Computed values

When silver zinc tin sulfide (Ag2ZnSnS4) [#121] (temperature: 300) is calculated with Boltzmann equation in PBEsol, the average lattice thermal conductivity at 300 K from the Boltzmann transport equation (PBEsol) is 1.70 W m-1 K-1, the lowest directional κ_L at 300 K from the PBEsol phonon Boltzmann transport equation is 1.36 W m-1 K-1, the max/min anisotropy ratio of κ_lat at 300 K from Boltzmann transport calculations using the PBEsol functional is 1.38, the PBEsol-BTE average phonon linewidth normalized by frequency at 300 K is 3.18 % and the coherence fraction κ_C/κ_L at 300 K (PBEsol, BTE) is 7.15 %.
When strontium yttrium oxide (SrY2O4) [#62] (temperature: 300) is calculated with Boltzmann equation in PBEsol, the average lattice thermal conductivity at 300 K from the Boltzmann transport equation (PBEsol) is 3.90 W m-1 K-1, the lowest directional κ_L at 300 K from the PBEsol phonon Boltzmann transport equation is 2.62 W m-1 K-1, the max/min anisotropy ratio of κ_lat at 300 K from Boltzmann transport calculations using the PBEsol functional is 2.41, the PBEsol-BTE average phonon linewidth normalized by frequency at 300 K is 2.70 % and the coherence fraction κ_C/κ_L at 300 K (PBEsol, BTE) is 12.00 %. Experimentally, it has a thermal conductivity of 7.6 W/(m K) (polycrystal, 99% dense, 300 K, laser flash with DSC heat capacity).
When alpha-silicon nitride (temperature: 300) is calculated with Boltzmann equation in PBEsol, the average lattice thermal conductivity at 300 K from the Boltzmann transport equation (PBEsol) is 119.79 W m-1 K-1, the lowest directional κ_L at 300 K from the PBEsol phonon Boltzmann transport equation is 108.28 W m-1 K-1, the max/min anisotropy ratio of κ_lat at 300 K from Boltzmann transport calculations using the PBEsol functional is 1.32, the PBEsol-BTE average phonon linewidth normalized by frequency at 300 K is 0.21 % and the coherence fraction κ_C/κ_L at 300 K (PBEsol, BTE) is 0.43 %. As measured, Si3N4 (P31c) has a thermal conductivity of 59 W/(m K) (300 K).
We ran Boltzmann equation in PBEsol on Tm3Sc2Al3O12 [Ia-3d] (temperature: 300, grain: 20) and found that its average lattice thermal conductivity at 300 K from the Boltzmann transport equation (PBEsol) is 3.99 W m-1 K-1, its lowest directional κ_L at 300 K from the PBEsol phonon Boltzmann transport equation is 3.99 W m-1 K-1, its max/min anisotropy ratio of κ_lat at 300 K from Boltzmann transport calculations using the PBEsol functional is 1.00, its PBEsol-BTE average phonon linewidth normalized by frequency at 300 K is 2.13 %, its coherence fraction κ_C/κ_L at 300 K (PBEsol, BTE) is 22.95 % and its directionally averaged κ_L at 300 K for 20 nm grains from the PBEsol phonon BTE is 1.87 W m-1 K-1.